Simulation summary

Calculations on orthorhombic HfSe₂ (hafnium diselenide) [Pca2₁, #29] with DFT (PBEsol) yield an enthalpy of formation of -1.17 eV per atom.
Calculations on orthorhombic intermetallic FeNi₄ [Immm, #71] ((100) biaxial strain, ε = -1.5%) with r2SCAN meta-GGA yield a distance from Ni to its farthest first-shell neighbor of 2.507 Å and a strain component in the direction normal to (100) of 1.203 %.
With r2SCAN meta-GGA, we obtain for Sn2ZnN [P63/mmc] (on the lattice of Ti2ZnN) (remark: without LO-TO splitting) a highest Γ-point phonon frequency of 372 cm-1.
With DFT (PBEsol), we obtain for monoclinic Cl₂H₂KNa₃O₂ [Pm, #6] an enthalpy of formation of -1.56 eV per atom.
Calculations on hexagonal intermetallic CaRh₃Ga₂ [P6/mmm, #191] (in the LaRh₃Ga₂ lattice) with r2SCAN meta-GGA yield a Drude ħω_p (rms average over x, y and z) of 5.230 eV, an in-plane Drude plasma frequency of 3.403 eV, a c-axis Drude plasma frequency of 7.676 eV, a product of resistivity and electron mean free path, averaged over directions of 12.11 10⁻¹⁶ Ω m², a ρλ figure of merit for basal-plane transport of 22.73 10⁻¹⁶ Ω m² and a ρλ figure of merit for c-axis transport of 6.258 10⁻¹⁶ Ω m².
With r2SCAN+rVV10, we obtain for orthorhombic ruthenium copper oxide (RuCuO₃) [Pmmm, #47] an enthalpy of formation of -0.81 eV per atom.
With HISS, we obtain for monoclinic LuSb₂Te₂Y₃ [Cm, #8] an average volume per atom of 29.0 Å³ per atom.
Calculations on rhombohedral HgPb₃Se₃Te [R3m, #160] (at p = 4 GPa) with DFT (PBEsol) (remark: without LO-TO splitting) yield a highest Γ-point phonon frequency of 153 cm-1.
With r2SCAN meta-GGA, we obtain for half-Heusler BiPtSc an average volume per atom of 22.8 Å³ per atom.
With DFT (PBEsol), we obtain for cubic MoSe₃ (molybdenum triselenide) [Im3̄, #204] a highest phonon frequency at q = 0 for the cell used in the calculation of 261.1 cm-1.
With HSE06 hybrid DFT, we obtain for trigonal Cd₆SSe₄Te [P3m1, #156] a calculated minimum vertical band gap of 0.873 eV.
With DFT (PBEsol), we obtain for SrGeP2O8 [C2/m] (+0.5% uniaxial strain along [010]) an E_strained − E_unstrained of 0.208 meV/atom and a uniaxial stress σ (positive in tension) of 1.091 GPa.
With optB88-vdW, we obtain for triclinic Ag₂AsLiSe₃Te [P1, #1] an electron band mass of 0.11 mₑ.
Calculations on Y6WO12 [R-3] with PET-MAD-S 1.6 (machine-learned potential) yield an average volume per atom of 13.5 Å³ per atom. Measurements on it find a volume of 13.48 Å³/atom (diffraction).
Calculations on rhombohedral LN [R3c, #161] (under uniaxial strain of +1.2% in the [0001] direction) with HSE06 hybrid DFT yield a calculated band gap of 5.03 eV. When unstrained LiNbO3 (trigonal, R3c) is measured, the band gap is 4.0 eV.
With HSE06 hybrid DFT, we obtain for hexagonal cadmium tantalum aluminum boride (Cd₂TaAlB₈) [P6/mmm, #191] a lowest zone-centre optic mode frequency (negative when imaginary) of -58.05 cm-1.
Calculations on tetragonal calcium lanthanum iron carbide (Ca₃LaFe₄C₄) [I4mm, #107] ((100) biaxial strain, ε = -1%) with DFT (PBEsol) yield a lowest zone-centre optic mode frequency (negative when imaginary) of 92.65 cm-1.
Calculations on Mg3ZnO4 [P3m1] (+1.5% biaxial strain in the (0001) plane) with r2SCAN meta-GGA yield a unit-cell edge length a of 3.288 Å, a length of lattice vector c of 10.28 Å, a D_calc of 3.489 g/cc, a mean nearest-neighbour distance of 1.980 Å, a shortest O–X distance (X in the first shell) of 1.971 Å and a distance from O to its farthest first-shell neighbor of 1.996 Å.
Calculations on Ca2MgSi3 [R-3m] with PET-MAD-S 1.6 (machine-learned potential) yield a C44 of 39.71 GPa, a Hill-averaged Poisson ratio of 0.234, a vL (polycrystal) of 6.357 km/s, an isotropic aggregate VS of 3.745 km/s and an elastic Debye temperature θD of 456.1 K.
Calculations on orthorhombic intermetallic PdPt₅Ag₂ [Immm, #71] with EAM (force field) yield a bulk modulus B0 of 248 GPa.
With PET-OMat-S (machine-learned potential), we obtain for tetragonal gallium aluminum arsenide (GaAl₆As₇) [I4̄m2, #119] a bulk modulus B0 of 66 GPa.
With PET-OMat-S+D3(BJ) (machine-learned potential), we obtain for 2H-gallium(II) sulfide (sheared by +3.38% between the [11̄00] and [112̄0] axes) (remark: without LO-TO splitting) a highest Γ-point phonon frequency of 357 cm-1. In experiments on unstrained GaS (β, P63/mmc), the highest zone-centre phonon is 357.6 cm⁻¹ (298 K, A1g mode, Raman).
With DFT (PBEsol), we obtain for cubic iron palladium carbide (Fe₃PdC) [Pm3̄m, #221] a lowest zone-centre optic mode frequency (negative when imaginary) of 126.4 cm-1.
With PBEsol+D3(BJ), we obtain for tetragonal As₂In₄NP [I4̄, #82] a calculated band gap of 0.00 eV.
With QSGW, we obtain for B3 beryllium sulphide ((111) biaxial strain, ε = -1%) a calculated band gap of 4.91 eV. When unstrained BeS (F-43m) is measured, the band gap is 5.5 eV.
Calculations on tetragonal beryllium gallium aluminum selenide (BeGaAlSe₄) [I4̄, #82] with r2SCAN meta-GGA yield a unit-cell edge length a of 5.426 Å, a length of lattice vector c of 10.70 Å, a D_calc of 4.445 g/cc and a mean nearest-neighbour distance of 2.298 Å.
With TPSS, we obtain for orthorhombic AlAsBi₃Ga₃ [Pmm2, #25] an average volume per atom of 30.2 Å³ per atom.
With DFT-LDA, we obtain for tetragonal intermetallic MgHf₂Ti [P4/mmm, #123] an enthalpy of formation of 0.04 eV per atom.
Calculations on Nb2Pd3 [Immm] (-3% uniaxial strain along [010]) with MACE-MPA-0 (machine-learned potential) yield a lowest zone-centre optic mode frequency (negative when imaginary) of 79.63 cm-1.
With LDA (VWN), we obtain for tetragonal tantalum niobium selenide (TaNb₃Se₂) [P4mm, #99] ((001) biaxial strain, ε∥ = +3%, ε⊥ = 0) a calculated band gap of 0.00 eV.
With HISS, we obtain for Sc2Rh2Zn [Immm] a calculated band gap of 0.00 eV.
With DFT (PBEsol), we obtain for monoclinic indium gallium aluminum nitride (In₃GaAlN₅) [Cm, #8] (at p = 4 GPa) a calculated band gap of 0.52 eV.